Computed values

As measured, Li2ZnSnSe4 (Pc) has a band gap of 2.0 eV (powder, diffuse reflectance). Within GW (G0W0@r2SCAN), wurtz-kesterite Li2ZnSnSe4 (start: r²SCAN) is found to have a calculated energy band gap of 3.1 eV.
Within HSE06, Bi3AsTe6 in Cm (remark: without spin-orbit coupling) is found to have a calculated energy band gap of 0.8 eV.
Within r2SCAN, CoAu2O5 in P-1 is found to have a calculated energy band gap of 0.0 eV.
NaLa(SO4)2 in P-1 was studied in HSE06, where its calculated energy band gap equals 7.4 eV.
In experiments on VO2 (C2/m), the band gap is 0.6 eV (give or take 0.1, in a phase that strain holds, at an unstated temperature, by infrared spectroscopy and ellipsometry, on a twinned crystal). Within r2SCANh, B-phase VO2 is found to have a calculated energy band gap of 0.4 eV.
Within PBEsol, Zr7Pd16Ga8Sn in Fm-3m is found to have a calculated energy band gap of 0.0 eV.
K2Ga4O7 in P-31m was studied in HSE06, where its calculated energy band gap equals 4.9 eV.
Within QSGW, Sn2O3 in R-3 is found to have a calculated energy band gap of 4.9 eV.
Within HSE06, La2TiO5 in Pnma is found to have a calculated energy band gap of 5.1 eV.
Ca8Mo15O29(TeO3) in P1 was studied in r2SCAN+U, where its calculated energy band gap equals 1.5 eV.
Sr7Pb3N2 in Cmmm was studied in r2SCAN, where its calculated energy band gap equals 0.0 eV.
Measurements on GeSb4Te7 (amorphous) find an optical gap of 0.5 eV (film, optical transmission). Within HSE06, trigonal GeSb4Te7 is found to have a calculated energy band gap of 0.3 eV.